Computed values

When InP (F-43m) is measured, the formation enthalpy is -75 kJ/mol (298 K, thermochemical tables).
Task: estimate the PBE result for B1 InP.
Answer: ΔH_f 0.01 eV/atom

Task: estimate the PBE+D3(BJ) result for AlGaAsSb (R3m).
Answer: ΔH_f -0.22 eV/atom

Q: What does WC give for SnCO₄ (R-3m) (remark: doubtful: it includes the strain energy of another functional's geometry)?
A: The ΔH_f is -0.90 eV/atom.

Task: estimate the PBE result for Al₃CoTaTi (Amm2) (remark: doubtful: it includes the strain energy of another functional's geometry).
Answer: ΔH_f -0.31 eV/atom

Q: What does PBE give for InGaPBi (Cm)?
A: The ΔH_f is -0.09 eV/atom.

Q: What does r2SCAN+SOC give for NbZrN2 (P-6m2)?
A: The ΔH_f is -1.57 eV/atom.

Task: estimate the SevenNet-0 (machine-learned potential) result for ZnPtHf₄ (C2/m).
Answer: ΔH_f -0.48 eV/atom

Q: What does r2SCAN give for Ti₃LaSrLiO₉ (P3m1) (remark: doubtful: it includes the strain energy of another functional's geometry)?
A: The ΔH_f is -3.37 eV/atom.

Q: What does PBEsol give for Ga2SbPAs2 (I-4m2)?
A: The ΔH_f is 0.01 eV/atom.

Q: What does vdW-DF give for NaKMnF4 (I4mm) (remark: doubtful: it includes the strain energy of another functional's geometry)?
A: The ΔH_f is -2.88 eV/atom.

Q: What does LDA give for CuHgSTe (P3m1)?
A: The ΔH_f is -0.15 eV/atom.

Q: What does r2SCAN give for ordered Ta₀.₄Nb₀.₆As (R-3m)?
A: The ΔH_f is -0.23 eV/atom.

Task: estimate the MACE-MPA-0 (machine-learned potential) result for MgGaAlS₄ (R3m).
Answer: ΔH_f -0.93 eV/atom

Task: estimate the vdW-DF-cx result for ordered Hg₀.₅Zn₀.₅Te (R-3m).
Answer: ΔH_f -0.14 eV/atom

Task: estimate the MACE-MPA-0+D3(BJ) (machine-learned potential) result for InGaNAs (Cm).
Answer: ΔH_f -0.06 eV/atom

Q: What does r2SCAN give for SnSiO4 (Pnc2) (remark: doubtful: it includes the strain energy of another functional's geometry)?
A: The ΔH_f is -2.26 eV/atom.

Q: What does r2SCAN give for ordered W₀.₇₅Mo₀.₂₅O₃ (P4) (remark: doubtful: it includes the strain energy of another functional's geometry)?
A: The ΔH_f is -2.24 eV/atom.

Q: What does PBE+U give for CrReCo₂O₆ (R3)?
A: The ΔH_f is -1.73 eV/atom.

Q: What does MS2 give for NbBa₂BiO₆ (P4/mmm) (remark: doubtful: it includes the strain energy of another functional's geometry)?
A: The ΔH_f is -2.51 eV/atom.

Experimentally, GeSb4Te7 (P-3m1) has a formation enthalpy of -135.32 kJ/mol, or -0.11687 eV/atom (layered tetradymite-like, 298 K, silver-saturated, extrapolated from 455-505 K, EMF of galvanic cells).
Q: What does LDA give for hexagonal GeSb₄Te₇ (P-3m1)?
A: The ΔH_f is -0.11 eV/atom.

Task: estimate the PBE result for InCuSn2 (P-6m2).
Answer: ΔH_f 0.05 eV/atom

Task: estimate the PBEsol result for ordered AgCl₀.₈Br₀.₂ (I4/mmm).
Answer: ΔH_f -0.41 eV/atom

Task: estimate the PET-OMAD-S+D3(BJ) (machine-learned potential) result for SnGeS₂Se₂ (Pm).
Answer: ΔH_f -0.36 eV/atom

Task: estimate the PBE result for Bi₂FeDy₄ (I-42d).
Answer: ΔH_f -0.37 eV/atom

Q: What does r2SCAN give for NaK₃Cs₂O₂Te (P-4m2)?
A: The ΔH_f is -1.14 eV/atom.

Task: estimate the PET-OMAD-S (machine-learned potential) result for ZrAl₄MgN₆ (Cm).
Answer: ΔH_f -1.41 eV/atom

Q: What does MS2 give for Cr₄NbC₅ (R-3m) (remark: doubtful: it includes the strain energy of another functional's geometry)?
A: The ΔH_f is 0.10 eV/atom.

Task: estimate the PET-OMat-S (machine-learned potential) result for InGa3Sb4 (P3m1).
Answer: ΔH_f -0.12 eV/atom

Q: What does PBE give for Ca₃NF₃ (Pm-3m)?
A: The ΔH_f is -2.80 eV/atom.

Q: What does PBE give for V₂PbP₄O₁₄ (P-1)?
A: The ΔH_f is -2.18 eV/atom.

Task: estimate the PBE result for Si₄Ge₃ (C2/m).
Answer: ΔH_f 0.38 eV/atom

Task: estimate the PET-OMat-S (machine-learned potential) result for Sn₃Ag₂Au (Cmmm).
Answer: ΔH_f 0.01 eV/atom